Calculated properties

LaNbO4 (P2/c) / HSE06 / theoretical minimum direct band gap: 5.22 eV [measured: LaNbO4 (monoclinic fergusonite, C2/c): band gap = 4.35 eV (powder, UV-vis diffuse reflectance)]
Co3AlO6 (R3, No. 146) / r2SCAN / formation enthalpy: -1.80 eV per atom
Mg2CoB6 (Pmma, No. 51), spin-orbit: if heavy / r2SCAN / ω_log (r2SCAN, with any SOC correction): 49.4 meV / λ⟨ω²⟩ (r2SCAN, with any SOC correction): 1001 meV²
RbBaSnNbO6 (F-43m, No. 216), temperature: 300 / Boltzmann equation in the hybrid HSE06 / average lattice thermal conductivity at room temperature from the Boltzmann transport equation (HSE06): 8.50 W m⁻¹ K⁻¹ / phonon thermal conductivity κph in the direction where it is lowest, from the Boltzmann equation with HSE06 at room temperature: 8.50 W m⁻¹ K⁻¹ / ratio of largest to smallest principal lattice thermal conductivity at room temperature from the phonon Boltzmann equation at the HSE06 level: 1.00 / average fractional linewidth Γ/ω at room temperature from the HSE06 phonon BTE: 1.80 % / fractional contribution of the wave-like channel to κph at room temperature (BTE, HSE06 force constants): 5.00 %
CdSb2 (Pna21, No. 33) / r2SCAN's bands fitted to HSE06's (with spin-orbit coupling) / HSE06+SOC band gap of the bands used: 1.18 eV
La2WO6 (C2/c, No. 15), temperature: 300 / Boltzmann equation in PET-MAD, on a structure that the potential relaxed and DFT didn't / off-diagonal share of the lattice thermal conductivity at room temperature in an MLIP-based BTE calculation: 21.87 % / 4-phonon scattering normalised by total scattering for heat-transporting modes at room temperature (phonon Boltzmann equation, MLFF): 3.2 % / phonon mean free path at 50% cumulative lattice thermal conductivity at room temperature (BTE, machine-learning potential): 15.7 nm / lattice thermal conductivity along the a axis at room temperature from the Boltzmann transport equation with a machine learning interatomic potential: 2.06 W m⁻¹ K⁻¹ / lattice thermal conductivity along the b axis at room temperature from the Boltzmann transport equation with a machine-learning potential: 1.90 W m⁻¹ K⁻¹ / c-axis lattice thermal conductivity at room temperature from the Boltzmann transport equation with a machine-learned potential: 2.40 W m⁻¹ K⁻¹
indium(III) selenide (P63mc, No. 186) / r2SCAN / r2SCAN-calculated ε_inf: 9.96 [measured: In2Se3 (phase not stated): electronic permittivity = 9.53]
SrZn2F6 (P-31m, No. 162) / r2SCAN / K0: 75 GPa